First-principles data

Q: What does DFT-PBEsol give for Cu2OSe (space group R-3m)?
A: The density is 7.508 g/cm^3, the average nearest-neighbor distance is 2.238 Å, the a-axis length is 3.196 Å, the cell length c is 16.65 Å and the mean distance d_avg of the 6 nearest atoms from the Cu site is 2.319 Å.

Task: estimate the DFT-PBEsol result for Ga2PSb (space group R3m).
Answer: density 5.015 g/cm^3, average nearest-neighbor distance 2.430 Å, a-axis length 4.083 Å, cell length c 20.10 Å and mean distance d_avg of the 4 nearest atoms from the Ga site 2.508 Å

Task: estimate the DFT-PBE result for zincblende SiGe (space group F-43m) (+1.2% biaxial strain in the (110) plane).
Answer: density 3.713 g/cm^3, average nearest-neighbor distance 2.438 Å, shortest bond length from Si to its first coordination sphere 2.438 Å, longest center-to-vertex distance in the Si coordination polyhedron 2.453 Å and relative change in the (110) interplanar spacing -0.495 %

Q: What does DFT-PBEsol give for KCrCl3 (space group Pm-3m)?
A: The density is 2.834 g/cm^3, the average nearest-neighbor distance is 2.638 Å, the a-axis length is 4.872 Å and the mean distance d_avg of the 2 nearest atoms from the Cl site is 2.436 Å.

In experiments on Ta0.5Hf0.5C (alloy, rock salt, Fm-3m), the density is 13.6 g/cm³ (X-ray diffraction).
Task: estimate the DFT-PBEsol result for HfTaC2 (space group P4/mmm).
Answer: density 13.83 g/cm^3, average nearest-neighbor distance 2.255 Å, a-axis length 3.196 Å, cell length c 4.510 Å and mean distance d_avg of the 6 nearest atoms from the Hf site 2.258 Å

In experiments on La (α, double hcp, P63/mmc), the density is 6.146 g/cm³.
Q: What does DFT-PBEsol give for hcp La (space group P63/mmc)?
A: The density is 6.669 g/cm^3, the average nearest-neighbor distance is 3.653 Å, the a-axis length is 3.661 Å, the cell length c is 5.959 Å and the mean distance d_avg of the 12 nearest atoms from the La site is 3.657 Å.

Task: estimate the DFT (LDA) result for In2CS (space group R3m) (remark: doubtful).
Answer: density 5.725 g/cm^3, average nearest-neighbor distance 2.242 Å, a-axis length 3.750 Å and first-shell ⟨d⟩ at the In site 2.184 Å

Q: What does DFT-PBEsol give for RhPt2 (space group P-3m1)?
A: The density is 18.79 g/cm^3, the average nearest-neighbor distance is 2.708 Å, the a-axis length is 2.741 Å, the cell length c is 6.696 Å and the mean distance d_avg of the 12 nearest atoms from the Pt site is 2.746 Å.

Task: estimate the DFT-PBE result for KYZr2O6 (space group Amm2).
Answer: density 4.680 g/cm^3, average nearest-neighbor distance 2.150 Å, a-axis length 8.321 Å, lattice constant b 5.794 Å, cell length c 5.982 Å and first-shell ⟨d⟩ at the K site 2.895 Å

Task: estimate the DFT-PBE result for LaSc2SbO6 (space group R32).
Answer: density 5.550 g/cm^3, average nearest-neighbor distance 2.143 Å, a-axis length 5.757 Å, cell length c 13.97 Å and mean distance d_avg of the 3 nearest atoms from the Sb site 2.237 Å

Task: estimate the DFT-PBEsol result for MnGa2O4 (space group Fd-3m) (-3% uniaxial strain along [110]).
Answer: density 5.783 g/cm^3, average nearest-neighbor distance 1.993 Å, shortest bond length from Mn to its first coordination sphere 2.005 Å, longest center-to-vertex distance in the Mn coordination polyhedron 2.011 Å and average transverse strain 0.988 %

Q: What does DFT (r2SCAN) give for Na3Zr3In2C2 (space group P-4m2)?
A: The density is 4.975 g/cm^3, the average nearest-neighbor distance is 2.475 Å, the a-axis length is 4.525 Å, the cell length c is 9.718 Å and the mean distance d_avg of the 2 nearest atoms from the Na site is 2.436 Å.

Task: estimate the DFT-PBEsol result for NbTaW2 (space group Cmm2).
Answer: density 16.11 g/cm^3, average nearest-neighbor distance 2.732 Å, a-axis length 3.198 Å, lattice constant b 4.557 Å, cell length c 9.074 Å and mean distance d_avg of the 14 nearest atoms from the Nb site 2.988 Å

Task: estimate the DFT-PBEsol result for Fe3Pt2 (space group I4/mmm).
Answer: density 14.42 g/cm^3, average nearest-neighbor distance 2.489 Å, a-axis length 2.815 Å, cell length c 16.21 Å and mean distance d_avg of the 8 nearest atoms from the Pt site 2.693 Å

Experiment gives KPdF3 (orthorhombic, GdFeO3 type, Pnma) a density of 4.4 g/cm³ (calculated from X-ray cell).
Task: estimate the DFT-PBEsol result for KPdF3 (space group Pm-3m).
Answer: density 4.455 g/cm^3, average nearest-neighbor distance 2.288 Å, a-axis length 4.226 Å and mean distance d_avg of the 6 nearest atoms from the Pd site 2.113 Å

Task: estimate the DFT (LDA) result for Hg2H (space group P-3m1).
Answer: density 13.52 g/cm^3, average nearest-neighbor distance 2.379 Å, a-axis length 3.595 Å, cell length c 4.415 Å and mean distance d_avg of the 3 nearest atoms from the Hg site 2.379 Å

Q: What does DFT-PBE give for MgBi2 (space group P6/mmm)?
A: The density is 8.029 g/cm^3, the average nearest-neighbor distance is 3.278 Å, the a-axis length is 5.651 Å, the cell length c is 3.308 Å and the mean distance d_avg of the 14 nearest atoms from the Mg site is 3.608 Å.

Q: What does DFT (r2SCAN) give for MgZr (space group R-3m)?
A: The density is 4.283 g/cm^3, the average nearest-neighbor distance is 3.068 Å, the a-axis length is 3.068 Å, the cell length c is 16.48 Å and the mean distance d_avg of the 12 nearest atoms from the Zr site is 3.169 Å.

Q: What does DFT-PBE give for MgCr4O8 (space group F-43m) (-1% biaxial strain in the (001) plane)?
A: The density is 4.167 g/cm^3, the average nearest-neighbor distance is 1.943 Å, the shortest bond length from O to its first coordination sphere is 1.925 Å, the longest center-to-vertex distance in the O coordination polyhedron is 2.006 Å and the relative change in the (001) interplanar spacing is 1.088 %.

Task: estimate the DFT-PBEsol result for La2TiInO6 (space group P4/mmm).
Answer: density 6.859 g/cm^3, average nearest-neighbor distance 2.132 Å, a-axis length 4.033 Å, cell length c 7.985 Å and mean distance d_avg of the 6 nearest atoms from the In site 2.047 Å

In experiments on Cr3Ga (Pm-3n), a = 4.652 Å.
Q: What does DFT-PBEsol give for Cr3Ga (space group Pm-3n)?
A: The density is 8.042 g/cm^3, the average nearest-neighbor distance is 2.334 Å, the a-axis length is 4.534 Å and the mean distance d_avg of the 14 nearest atoms from the Cr site is 2.635 Å.

Q: What does DFT-PBEsol give for YSc2Al3N6 (space group Cm)?
A: The density is 4.532 g/cm^3, the average nearest-neighbor distance is 2.085 Å, the a-axis length is 16.00 Å, the lattice constant b is 3.073 Å, the cell length c is 5.410 Å and the β (conventional cell) is 108.7 degrees.

Measurements on CdFe2O4 (Fd-3m) find a density of 5.76 g/cm³ (spinel, X-ray density) and a = 8.69 Å (cF56).
Q: What does DFT-PBE give for spinel CdFe2O4 (space group Fd-3m) (remark: not the ground state)?
A: The density is 5.587 g/cm^3, the average nearest-neighbor distance is 2.078 Å, the a-axis length is 8.815 Å and the mean distance d_avg of the 4 nearest atoms from the Cd site is 2.173 Å.

Task: estimate the DFT (LDA) result for Ca2ScTaO6 (space group P4/mmm).
Answer: density 5.342 g/cm^3, average nearest-neighbor distance 2.086 Å, a-axis length 3.955 Å, cell length c 7.992 Å and mean distance d_avg of the 12 nearest atoms from the Ca site 2.823 Å

As measured, MoN (P-6m2) has a = 2.86, c = 2.804 Å (WC type). As measured, MoN (hexagonal) has a density of 9.2 g/cm³ (298 K).
Task: estimate the DFT-PBEsol result for WC-type MoN (space group P-6m2).
Answer: density 9.239 g/cm^3, average nearest-neighbor distance 2.165 Å, a-axis length 2.843 Å, cell length c 2.824 Å and mean distance d_avg of the 6 nearest atoms from the Mo site 2.165 Å

In the lab, unstrained HfN (NaCl type, Fm-3m) shows a density of 13.8 g/cm³ (X-ray density).
Q: What does DFT-PBEsol give for B3 HfN (+2.4% biaxial strain in the (001) plane)?
A: The density is 10.84 g/cm^3, the average nearest-neighbor distance is 2.125 Å, the shortest bond length from Hf to its first coordination sphere is 2.125 Å, the longest center-to-vertex distance in the Hf coordination polyhedron is 2.125 Å and the relative change in the (001) interplanar spacing is -2.423 %.

Q: What does DFT-PBEsol give for YPtSn2 (space group P4/mmm)?
A: The density is 10.21 g/cm^3, the average nearest-neighbor distance is 3.092 Å, the a-axis length is 4.439 Å, the cell length c is 4.305 Å and the mean distance d_avg of the 12 nearest atoms from the Y site is 3.107 Å.

Task: estimate the DFT-PBE result for WVO4 (space group P2/c).
Answer: density 7.510 g/cm^3, average nearest-neighbor distance 1.945 Å, a-axis length 4.614 Å, lattice constant b 5.670 Å, cell length c 5.051 Å and β (conventional cell) 90.44 degrees

In experiments on unstrained C (diamond, Fd-3m), the density is 3.52 g/cm³ (300 K).
Task: estimate the DFT-PBEsol result for C (space group Fd-3m) (+2% biaxial strain in the (001) plane).
Answer: density 3.426 g/cm^3, average nearest-neighbor distance 1.558 Å, shortest bond length from C to its first coordination sphere 1.558 Å, longest center-to-vertex distance in the C coordination polyhedron 1.558 Å and relative change in the (001) interplanar spacing -0.522 %

When unstrained CoAl2O4 (cubic, Fd-3m) is measured, the density is 4.37 g/cm³.
Task: estimate the DFT-PBEsol result for CoAl2O4 (space group Fd-3m) (+3.6% biaxial strain in the (001) plane).
Answer: density 4.317 g/cm^3, average nearest-neighbor distance 1.903 Å, shortest bond length from O to its first coordination sphere 1.892 Å, longest center-to-vertex distance in the O coordination polyhedron 1.972 Å and relative change in the (001) interplanar spacing -3.997 %

Task: estimate the DFT-PBEsol result for Mg6SeTe5 (space group P3m1).
Answer: density 3.726 g/cm^3, average nearest-neighbor distance 2.728 Å, a-axis length 4.489 Å and mean distance d_avg of the 4 nearest atoms from the Mg site 2.752 Å

Q: What does DFT-PBEsol give for ScSbSeTe2 (space group Cm)?
A: The density is 5.867 g/cm^3, the average nearest-neighbor distance is 2.820 Å, the a-axis length is 19.96 Å, the lattice constant b is 4.070 Å, the cell length c is 7.024 Å and the β (conventional cell) is 96.34 degrees.